Computed values

HSE06 gives MgAg2ZrSe4 in I-4 (+3.6% biaxial strain in the (001) plane) a calculated electronic band gap of 2.5 eV.

HSE06+D3(BJ) gives C18H18Br2N2O2 in P-1 an atomic volume of 10 Å³/atom. Experimentally, C18H18Br2N2O2 (P-1) has a volume of 10.70 Å³/atom (296 K, diffraction).

r2SCAN predicts that Ti3Rh6MnFe2 intermetallic in C2/m (remark: not the ground state; doubtful) has an E_f of -0.6 eV per atom.

AM05 predicts that Sr6AgIn intermetallic in I4/mmm (uniaxial strain ∥ [110]: +0.75%) has an electronic DOS in a window of about ±0.2 eV centered on the Fermi energy of 0.938 states/eV per atom.